Task: estimate the vdW-DF-cx result for C14 TiCr₂ (space group P6₃/mmc, #194).
Answer: elastic constant C33 308 GPa, elastic constant C44 57.7 GPa and elastic constant C66 90.5 GPa

Q: What does OFR2 give for skutterudite cobalt triantimonide?
A: The elastic constant C33 is 206 GPa, the elastic constant C44 is 56.1 GPa and the elastic constant C66 is 56.1 GPa.

Q: What does r2SCAN0 give for monoclinic K₃GdF₆ (space group P2₁/c, #14)?
A: The spin moment of Gd is 6.87 μB.

Q: What does revPBE give for T′-neodymium copper oxide?
A: The formation energy is -2.39 eV per atom.

As measured, K2Hg(CN)4 (Fd-3m) has a = 12.79 Å (H1_1 (spinel type), diffraction).
Q: What does DFT-r2SCAN give for cyanospinel mercuric potassium cyanide?
A: The lattice constant a is 12.824 Å.

Measurements on CdCO3 (R-3c) find a = 4.92, c = 16.296 Å (X-ray powder diffraction).
Q: What does DFT-PBE give for otavite (CdCO3) (space group R-3c)?
A: The lattice constant a is 4.996 Å and the lattice constant c is 16.634 Å.

Experimentally, BiOCl (P4/nmm) has a = 3.883, c = 7.347 Å (tetragonal).
Task: estimate the DFT-HSE06 result for tetragonal bismuthyl chloride.
Answer: lattice constant a 3.871 Å and lattice constant c 7.933 Å

When Ta (Im-3m) is measured, a = 3.306 Å (cubic, powder).
Task: estimate the DFT (LDA) result for Ta (space group Im-3m).
Answer: lattice constant a 3.253 Å

Q: What does revPBE+D3 give for orthorhombic samarium orthoaluminate?
A: The elastic constant C33 is 376 GPa, the elastic constant C44 is 140 GPa and the elastic constant C66 is 143 GPa.

As measured, AgInSe2 (I-42d) has a band gap of 1.22 eV (chalcopyrite, 300 K, optical absorption).
Task: estimate the HISS result for chalcopyrite AgInSe2 (space group I-42d) (on the r2SCAN+rVV10 structure).
Answer: calculated least direct gap 1.31 eV

When MgTa2O6 (P42/mnm) is measured, the band gap is 4.28 eV (absorption edge in optical transmission).
Q: What does PBE0 give for trirutile-type magnesium ditantalate?
A: The calculated least direct gap is 5.26 eV.

Task: estimate the HSE06+D3 result for cubic CeIr₂ (space group Fd3̄m, #227).
Answer: net magnetic moment 0.00 μB per atom

When RbBi2 (Fd-3m) is measured, the Debye temperature is 127 K (single crystal, calorimetric, low-temperature specific heat).
Task: estimate the DFT-r2SCAN result for RbBi2 (space group Fd-3m).
Answer: longitudinal speed of sound 2.47 km/s, transverse speed of sound 1.16 km/s and Debye temperature 117 K

Task: estimate the DFT-r2SCAN result for C15 LaPt₂ (space group Fd3̄m, #227).
Answer: cohesive energy 6.24 eV per atom

Measurements on KTaO3 (Pm-3m) find a highest zone-centre phonon of 546 cm⁻¹ (single crystal, 300 K, hyper-Raman scattering).
Q: What does r2SCAN0 give for cubic potassium tantalum oxide (remark: without LO-TO splitting)?
A: The highest zone-center phonon frequency is 545 cm⁻¹.

Measurements on Ti3GeC2 (P63/mmc) find a bulk modulus of 197 GPa (powder, diamond-anvil X-ray diffraction).
Q: What does revTPSS give for hexagonal Ti₃GeC₂ (space group P6₃/mmc, #194)?
A: The bulk modulus is 188 GPa.

When Cs2W3O9(TeO3) (P63) is measured, the volume is 16.03 Å³/atom (296 K, diffraction).
Task: estimate the r2SCAN+rVV10 result for hexagonal Cs₂W₃O₉(TeO₃) (space group P6₃, #173).
Answer: volume 15.8 Å³ per atom

Measurements on CrSi2 (P6222) find a volume of 12.02 Å³/atom (diffraction).
Task: estimate the revPBE+D3 result for C40 chromium disilicide.
Answer: volume 11.2 Å³ per atom

In the lab, KMnF3 (Pm-3m) shows a shear modulus of 30.96 GPa (perovskite, single crystal, 298 K, Hill average of single-crystal constants, ultrasonic pulse), a Poisson's ratio of 0.294 (cubic perovskite, 298 K, Hill average of single-crystal elastic constants, ultrasonic pulse), a C11 of 114.6 GPa (cubic, single crystal, Brillouin scattering) and a C12 of 40.5 GPa (cubic, single crystal, Brillouin scattering).
Task: estimate the SCAN result for cubic perovskite KMnF3 (space group Pm-3m).
Answer: isotropic shear modulus 30.2 GPa, isotropic Young's modulus 79.6 GPa, isotropic Poisson's ratio 0.318, elastic constant C11 132 GPa, elastic constant C12 43.5 GPa and elastic constant C13 43.5 GPa

Task: estimate the DFT-PBEsol result for triclinic Ag₆Mo₁₀O₃₃ (space group P1̄, #2) (remark: it relaxed far from the starting structure; of the electrons alone, at long wavelengths).
Answer: refractive index 2.37 and birefringence 0.409

Q: What does r2SCAN+D4 give for monoclinic KYbW (remark: in its own antiferromagnetic order)?
A: The net magnetic moment is 0.00 μB per atom.

Experiment gives HgIn2Te4 (I-4) a band gap of 0.86 eV (defect chalcopyrite, 298 K, structure assignment uncertain).
Task: estimate the evGW0 result for defect chalcopyrite HgIn₂Te₄ (based on the r²SCAN-rVV10 crystal structure).
Answer: calculated band gap 1.52 eV

Task: estimate the vdW-DF3-opt2 result for Zr2Ga (space group I4/mcm).
Answer: net magnetic moment 0.00 μB per atom

In experiments on YbS (Fm-3m), the volume is 22.87 Å³/atom (diffraction).
Q: What does DFT-PBEsol give for NaCl-type ytterbium(II) sulfide?
A: The volume is 20.3 Å³ per atom.